compound, space group, case, functional, remark, result, experimental value
potassium tantalum niobium oxide K2TaNbO6, "Pm, no. 6", "point defect P_O (site 5 of 6), 16.7% P", DFT-HSE06, -, calculated largest energy gap near the Fermi level 0.639 eV; calculated energy separation between the highest filled and lowest empty states 0.000 eV, undoped KTa0.5Nb0.5O3 (alloy): band gap = 3.6 eV
lanthanum scandium tantalum oxide LaScTa2O8, "P1, no. 1", "point defect N_O (site 3 of 8), 1 in 16", DFT-PBEsol, -, calculated largest energy gap near the Fermi level 2.601 eV; calculated energy separation between the highest filled and lowest empty states 0.584 eV, -
scandium indium aluminum nitride Sc2In3Al3N8, "Cmm2, no. 35", "point defect In_Al^{0} (site 1 of 2), 32-atom cell", DFT-PBE, -, calculated largest energy gap near the Fermi level 1.574 eV; calculated energy separation between the highest filled and lowest empty states 1.574 eV, -
cristobalite-like BPO4, -, -, DFT-HSE06, -, calculated largest energy gap near the Fermi level 9.555 eV; calculated energy separation between the highest filled and lowest empty states 9.555 eV, -
Ga2S2Te, "I41md, no. 109", -, PBE+D3(BJ), -, calculated largest energy gap near the Fermi level 1.977 eV; calculated energy separation between the highest filled and lowest empty states 1.977 eV, -
CuPt-ordered InGaAs2, R3m, "neutral As-on-Ga antisite, 28-atom cell", DFT-HSE06, -, calculated largest energy gap near the Fermi level 1.102 eV; calculated energy separation between the highest filled and lowest empty states 1.102 eV, "Ga0.5In0.5As (alloy): band gap = 0.8 eV (polycrystal, 100 K, direct, n = 5e16 to 2.5e18 cm-3, photoconductivity)"
SnSiO4, "Cmmm, no. 65", "point defect Bi_Sn, 1 in 4", DFT-HSE06, -, calculated largest energy gap near the Fermi level 1.719 eV; calculated energy separation between the highest filled and lowest empty states 0.000 eV, -
scandium aluminum oxide ScAl3O6, "R3, no. 146", -, DFT-HSE06, -, calculated largest energy gap near the Fermi level 7.067 eV; calculated energy separation between the highest filled and lowest empty states 7.067 eV, -
hafnium zirconium selenide Hf2ZrSe6, "P-3m1, no. 164", "point defect Zr_Hf^{0}, 36-atom cell", HSE06@PBE, "doubtful: the step to a band edge, which was taken from another method's bands, may not hold here", calculated largest energy gap near the Fermi level 0.905 eV; calculated energy separation between the highest filled and lowest empty states 0.905 eV, -
Ge3N4, "I-43d, no. 220", -, MS2, -, calculated largest energy gap near the Fermi level 1.833 eV; calculated energy separation between the highest filled and lowest empty states 1.833 eV, -
wurtzite GaAs, P63mc, -, MS2, -, calculated largest energy gap near the Fermi level 0.829 eV; calculated energy separation between the highest filled and lowest empty states 0.829 eV, "GaAs (sphalerite, F-43m): band gap = 1.42 eV (298 K)"
HfSiC2, "Cm, no. 8", -, DFT-PBEsol, -, calculated largest energy gap near the Fermi level 0.758 eV; calculated energy separation between the highest filled and lowest empty states 0.758 eV, -
CdZnSSe, P3m1, "neutral S vacancy, 36-atom cell", PBE0, -, calculated largest energy gap near the Fermi level 2.840 eV; calculated energy separation between the highest filled and lowest empty states 2.840 eV, "Cd0.5Zn0.5S0.5Se0.5 (wurtzite, P63mc): band gap = 2.43 eV (film, 300 K, optical transmission)"
Ge3Si3N8, "Pm, no. 6", -, DFT-PBE, -, calculated largest energy gap near the Fermi level 3.189 eV; calculated energy separation between the highest filled and lowest empty states 3.189 eV, -
diopside (CaMgSi2O6), C2/c, -, PBE+D3, -, calculated largest energy gap near the Fermi level 5.252 eV; calculated energy separation between the highest filled and lowest empty states 5.252 eV, -
orthorhombic InS, -, -, HSE06@PBE, "doubtful: the k-points may have missed a band edge, or a crossing of bands", calculated largest energy gap near the Fermi level 1.783 eV; calculated energy separation between the highest filled and lowest empty states 1.783 eV, "band gap = 2.07 eV (β, orthorhombic, indirect)"
CdGa2O4 spinel, -, -, DFT-r2SCAN, -, calculated largest energy gap near the Fermi level 2.353 eV; calculated energy separation between the highest filled and lowest empty states 2.353 eV, "band gap = 3.5 eV (powder, diffuse reflectance)"
2H-SiGe, -, "point defect Sb_Ge, 1 in 18", DFT-r2SCAN, -, calculated largest energy gap near the Fermi level 0.552 eV; calculated energy separation between the highest filled and lowest empty states 0.000 eV, "Si0.5Ge0.5 (alloy, amorphous): optical gap = 1.45 eV (film, hydrogenated a-Si,Ge:H, about 50 at.% Ge, glow discharge, Tauc plot)"
Mo2SSe2Te, "P3m1, no. 156", -, DFT-HSE06, -, calculated largest energy gap near the Fermi level 0.822 eV; calculated energy separation between the highest filled and lowest empty states 0.822 eV, -
Al4SbPAs2, Pm, "neutral Li interstitial, 32-atom cell", DFT-r2SCAN, -, calculated largest energy gap near the Fermi level 0.864 eV; calculated energy separation between the highest filled and lowest empty states 0.000 eV, -
hafnium zirconium titanium oxide HfZrTi2O8, "P2, no. 3", "point defect Hf_Ti^{0} (site 1 of 2), 24-atom cell", DFT-HSE06, -, calculated largest energy gap near the Fermi level 4.770 eV; calculated energy separation between the highest filled and lowest empty states 4.770 eV, -
Ga7Te10, R32, -, DFT-PBE, -, calculated largest energy gap near the Fermi level 0.897 eV; calculated energy separation between the highest filled and lowest empty states 0.897 eV, -
Ga8Se5S3, "P3m1, no. 156", "point defect V_S^{0} (site 1 of 3), 48-atom cell", PBE0@PBE, "doubtful: the step to a band edge, which was taken from another method's bands, may not hold here", calculated largest energy gap near the Fermi level 1.826 eV; calculated energy separation between the highest filled and lowest empty states 1.826 eV, -
B3 AlAs, -, "point defect Se_As, 1 in 16", mBJ, -, calculated largest energy gap near the Fermi level 1.984 eV; calculated energy separation between the highest filled and lowest empty states 0.000 eV, undoped AlAs (F-43m): band gap = 2.16 eV (approximate)
gallium aluminum nitride GaAl3N4, "P-42m, no. 111", "point defect Pb_Ga, under -3% of biaxial strain in the (001) plane, 1 in 4", DFT (LDA), -, calculated largest energy gap near the Fermi level 2.139 eV; calculated energy separation between the highest filled and lowest empty states 0.000 eV, "Al0.75Ga0.25N (alloy, wurtzite, P63mc): band gap = 5.25 eV (film, 300 K, deep-UV photoluminescence)"
hafnium zirconium selenide HfZrSe4, "P-3m1, no. 164", -, PBE0, -, calculated largest energy gap near the Fermi level 1.453 eV; calculated energy separation between the highest filled and lowest empty states 1.453 eV, -
Mg4SiGe, "P4/mmm, no. 123", "point defect Li_Mg, 1 in 16", PBE0, -, calculated largest energy gap near the Fermi level 0.360 eV; calculated energy separation between the highest filled and lowest empty states 0.000 eV, -
W2STe3, P3m1, "Cl substituting for S, 1 in 4", rev-vdW-DF2, -, calculated largest energy gap near the Fermi level 0.390 eV; calculated energy separation between the highest filled and lowest empty states 0.000 eV, -
indium gallium aluminum phosphide In2GaAl2P5, "Cm, no. 8", "point defect V_P^{0} (site 1 of 5), 30-atom cell", PBEsol+D3, doubtful, calculated largest energy gap near the Fermi level 0.326 eV, -
lithium niobium oxide LiNbO2, "P63/mmc, no. 194", -, r2SCANh, -, calculated largest energy gap near the Fermi level 2.433 eV; calculated energy separation between the highest filled and lowest empty states 2.433 eV, -
Ca2AsCl, "P3m1, no. 156", "point defect Cu_Ca (6-fold site), under +1.5% of biaxial strain in the (0001) plane (on the ordered crystal's own axes), 1 in 18", DFT-PBEsol, -, calculated largest energy gap near the Fermi level 1.569 eV; calculated energy separation between the highest filled and lowest empty states 0.000 eV, -
Hf3ZrS5Se3, "Cm, no. 8", "point defect Se_S^{0} (site 2 of 5), 24-atom cell", HSE06+D3(BJ), -, calculated largest energy gap near the Fermi level 1.035 eV; calculated energy separation between the highest filled and lowest empty states 1.035 eV, -